Computed values

Compound	Symmetry	Case	Theory	Remark	Result	observed
orthorhombic In2La2MgZn	Cmme	-	SCAN+rVV10	doubtful: it includes the strain energy of another functional's geometry	formation energy per atom -0.5 eV per atom	-
orthorhombic MnNa2S2	Ibam	same cell size and shape as Na2CoS2	HISS	doubtful: it relaxed to a cell whose proportions differ from the given one's by over 8%	highest spin magnetic moment among all atomic sites 4.451 μB	-
cubic HgNaPbSb	F-43m	-	PBEsol	-	GH 10.11 GPa; Hill Young's modulus EH 27.86 GPa; elastic constant C11 51.87 GPa; elastic constant C12 31.41 GPa; elastic constant C44 10.02 GPa; ν (Hill average) 0.379	-
orthorhombic Xe	Fmmm	-	PET-OMat-S+D3(BJ) (machine-learned potential)	-	total energy with respect to the face-centered cubic phase 14.31 meV atom⁻¹	-
monoclinic Ga6InP4Sb3	Cm	-	r²SCAN	-	median photon energy of the optical transitions 3.825 eV	-
triclinic Al3AuO6	P-1	-	HSE06	-	lattice parameter a 2.973 angstrom; cell parameter along the b axis 5.041 angstrom; unit-cell edge length c 6.898 angstrom; ρ 6.204 g/cm3; average distance from each atom to its closest neighbor 1.829 angstrom; d_min(Au–first shell) 1.960 angstrom	-
tetragonal Fe4Hf3V	P4/mmm	-	PBEsol+DMFT	-	maximum dynamically screened moment of a d shell in the paramagnetic state 0.503 μB; largest instantaneous d-shell moment m_inst 1.888 μB; quasiparticle mass enhancement 1.608	-
orthorhombic B4Nb	Immm	-	HSE06	-	calculated band gap Eg 0.0 eV	-
orthorhombic NiRu2Sn3	Cmmm	same cell size and shape as Fe2NiSn3	HSE06	-	calculated band gap Eg 0.0 eV	-
cubic BiI6InRb2	Fm-3m	-	PBEsol	-	average volume per atom 47 Å³ per atom	-
Sn2Cd3S3Se2	R3m	-	PBEsol	-	calculated band gap Eg 0.4 eV	-
HgZn3Se2Te2	Pmm2	-	PBEsol	without LO-TO splitting	top zone-centre optical mode 206 cm^-1	-
rhombohedral Ag3F7Ge	R3m	-	r²SCANh	-	strong-absorption onset (α = 10 μm⁻¹) 3.998 eV; spectral reflectance at 589 nm 7.380 %; n(589 nm) 1.746; k at 589 nm 0.000; n(193 nm) 1.569; k at 193 nm 0.294	-
hexagonal Co3Ta	P63/mmc	-	HSE06	-	calculated band gap Eg 0.0 eV	-
tetragonal O2Ti	P41212	-	PBEsol	-	calculated minimum direct band gap 3.288 eV	O2Ti (anatase, I41/amd): smallest direct gap 3.98 eV (experiment quoted from earlier work)
orthorhombic MgMn3SeTe3	Amm2	same cell size and shape as MgZn3SeTe3	PBEsol	-	net magnetic moment μ 1.8 μB/atom	-
rhombohedral Cu3Mg2O6Sb	R-3c	-	MACE-MPA-0+D3(BJ) (machine-learned potential)	-	softest optical mode frequency at q = 0 (negative if unstable) 45.54 cm^-1	-
monoclinic Co3FeNi3	Cm	-	PBEsol	-	near-Fermi-level density of states (DOS, window half-width ≈ 0.2 eV) 1.093 states/eV per atom; electron spin polarization in an energy window around EF -70.55 %; highest spin magnetic moment among all atomic sites 2.552 μB	-
cubic AtTl	Fm-3m	-	PBEsol	-	average volume per atom 42 Å³ per atom	-
monoclinic Na2ScSe4Ti	P2/m	-	LAK	-	net magnetic moment μ 0.1 μB/atom	-
orthorhombic AsCu2In4PSe4	C222	-	HSE06	-	calculated band gap Eg 0.6 eV	-
M'-type LuO4Ta	-	biaxial ε∥ = +1%, (100) plane	HSE06	-	calculated minimum direct band gap 6.040 eV	-
monoclinic C4N4O4Sn	P21/c	-	HSE06+D3(BJ)	-	calculated minimum direct band gap 5.698 eV	-
monoclinic Au2La3Sn4	C2/m	-	r²SCAN	-	lattice parameter a 12.10 angstrom; cell parameter along the b axis 4.704 angstrom; unit-cell edge length c 9.146 angstrom; ρ 8.412 g/cm3; average distance from each atom to its closest neighbor 2.863 angstrom; angle between the a and c axes of the conventional cell 103.0 deg	-
HfCoPdIn	F-43m	-	PBEsol	-	average volume per atom 16 Å³ per atom	-
Ti6In2O	Fm-3m	-	PBEsol	-	formation energy per atom -0.8 eV per atom	-
rhombohedral CrCuTe2	R-3m	at a pressure of 6 GPa	SevenNet-0 (machine-learned potential)	doubtful: it relaxed to a cell whose proportions differ from the given one's by over 8%	average volume per atom 20 Å³ per atom	-
monoclinic ScZr5	Cm	-	PBEsol	-	bulk modulus 92 GPa	-
HfGeO4	Cmmm	-	r²SCAN	-	formation energy per atom -2.8 eV per atom	-
monoclinic CrPt5	Pm	+1.2% strain applied along the [010] axis	r²SCAN	-	near-Fermi-level density of states (DOS, window half-width ≈ 0.4 eV) 1.113 states/eV per atom; highest spin magnetic moment among all atomic sites 3.143 μB	-
Zr2GeSbTe2	P-4m2	-	HSE06+D3(BJ)	-	near-Fermi-level density of states (DOS, window half-width ≈ 0.2 eV) 0.245 states/eV per atom	-
orthorhombic Pt3Ti2	Cmcm	-	r²SCAN	-	formation energy per atom -1.0 eV per atom	-